DFT results

We ran r²SCAN+U on CrF₆Gd (Fm3̄m) and found that its energy of formation is -3.7 eV per atom.
We ran r2SCAN meta-GGA on Ca₂Ga₂O₅ (Ima2) and found that its energy of formation is -2.6 eV per atom.
When kappa-Ga2O3 (Pna21) is calculated with r2SCAN meta-GGA, the energy of formation is -2.1 eV per atom. When Ga2O3 (C2/m) is measured, the formation enthalpy is -1089 kJ/mol, or -2.258 eV/atom (298 K, Kubaschewski thermochemical tables).
We ran DFT (PBE) on MnSb₂Ti (P3̄m1) and found that its energy of formation is -0.2 eV per atom.
When MgO₂V (P1̄) (no spin) is calculated with r2SCAN meta-GGA, the energy of formation is -2.4 eV per atom.
When Cs₃P₁₁ (R32) is calculated with r²SCAN+rVV10, the energy of formation is -0.4 eV per atom.
When CrK₂S₂ (Ibam) is calculated with r2SCAN meta-GGA, the energy of formation is -1.1 eV per atom.
We ran r2SCAN meta-GGA on AlH₆Li₂Na (R3) and found that its energy of formation is -0.3 eV per atom.